* monoclinic arsenic(II) sulfide (No. 15), at 6 GPa: HSE06+D3 volume 20.2 A^3/atom [measured: AsS (C2/c) at ambient pressure: volume 25.21 Å³/atom (diffraction)]
* Heusler SnCuNi2, at 4 GPa: OFR2 volume 12.5 A^3/atom [measured: SnCuNi2 (Fm-3m) at ambient pressure: volume 13.05 Å³/atom (diffraction)]
* tetragonal Co3Ti (No. 139): DFT-LDA (remark: doubtful) volume 10.7 A^3/atom [measured: Co3Ti (Pm-3m): volume 11.38 Å³/atom (diffraction)]
* tetragonal CdPb4S3Se2 (No. 139): HSE06 hybrid DFT volume 27.0 A^3/atom
* Cu4Hg2SiGeS4Se4 (P1), -2.4% biaxial strain in the (010) plane: PET-MAD-S 1.6 (machine-learned potential) volume 20.6 A^3/atom
* tetragonal Hg4SnSeTe4 (No. 139): r2SCAN meta-GGA volume 28.1 A^3/atom
* monoclinic Ga2Zn2La3 (No. 12): DFT (PBEsol) volume 23.8 A^3/atom
* hexagonal SrNaSb (No. 194), -0.5% uniaxial strain along [1-100]: AM05 volume 31.3 A^3/atom
* orthorhombic silver antimony ditelluride (No. 65): DFT (PBEsol) volume 26.7 A^3/atom [measured: AgSbTe2 (P4/mmm): volume 27.91 Å³/atom (293 K, diffraction)]
* Ca3FeNb2O9 (P-3m1), at 6 GPa: SevenNet-0 (machine-learned potential) volume 12.4 A^3/atom
* orthorhombic AuCs4H3 (No. 47): HSE06 hybrid DFT volume 38.5 A^3/atom
* trigonal beryllium selenide (No. 164): DFT-LDA volume 17.5 A^3/atom
* Sn13C (I-4m2): DFT (PBEsol) volume 31.6 A^3/atom
* trigonal Zn4S2SeTe (No. 156): r2SCAN meta-GGA volume 22.5 A^3/atom
* tetragonal BiCuAg (No. 139), +1.2% uniaxial strain along [100]: PET-MAD-S 1.6 (machine-learned potential) volume 20.2 A^3/atom
* ZrAuAl (Imma): EAM (force field) volume 19.3 A^3/atom
* orthorhombic Cu5AgNi2 (No. 25), -2% uniaxial strain along [100]: r2SCAN meta-GGA volume 11.8 A^3/atom
* monoclinic ScYO4 (No. 8), +1% biaxial strain in the (001) plane: HSE06 hybrid DFT volume 11.8 A^3/atom
* Hf3IrAu2Al3 (P-62m): r2SCAN meta-GGA volume 17.7 A^3/atom
* tetragonal Ta4BaC6 (No. 123), -1% uniaxial strain along [110]: SG4 volume 14.7 A^3/atom
* triclinic Ru2As2TeSe (No. 2), at 2 GPa: DFT (PBEsol) volume 18.3 A^3/atom
* α-titanium, +0.5% biaxial strain in the (11-20) plane: DFT (PBEsol) volume 16.7 A^3/atom [measured: unstrained Ti (P63/mmc): volume 17.66 Å³/atom (diffraction)]
* tetragonal Sn2AgNiPd4 (No. 129): r2SCAN meta-GGA volume 15.9 A^3/atom
* orthorhombic SnPd: DFT (PBEsol) volume 19.0 A^3/atom [measured: volume 18.74 Å³/atom (diffraction)]
* Mg2La2Pt3 (R-3m): PET-OMat-S (machine-learned potential) volume 23.2 A^3/atom
* AlGaP2Te4Se4 (P1): HSE06 hybrid DFT volume 30.9 A^3/atom
* monoclinic C8H6S2 (No. 14): HSE06+D3(BJ) volume 11.5 A^3/atom [measured: volume 11.85 Å³/atom (173 K, diffraction)]
* rhombohedral GdOH (No. 166), +3% biaxial strain in the (0001) plane: DFT (PBEsol) volume 13.5 A^3/atom
* orthorhombic CoMnV6 (No. 65): r2SCAN meta-GGA volume 12.2 A^3/atom
* Mg7Tl (P-6m2): DFT (PBEsol) volume 22.6 A^3/atom
* tetragonal Ni2AuCuCo (No. 99), -0.8% biaxial strain in the (001) plane: HSE06 hybrid DFT (remark: doubtful: the cell isn't fully relaxed) volume 13.2 A^3/atom
* orthorhombic RhTi3 (No. 63): mBEEF volume 15.5 A^3/atom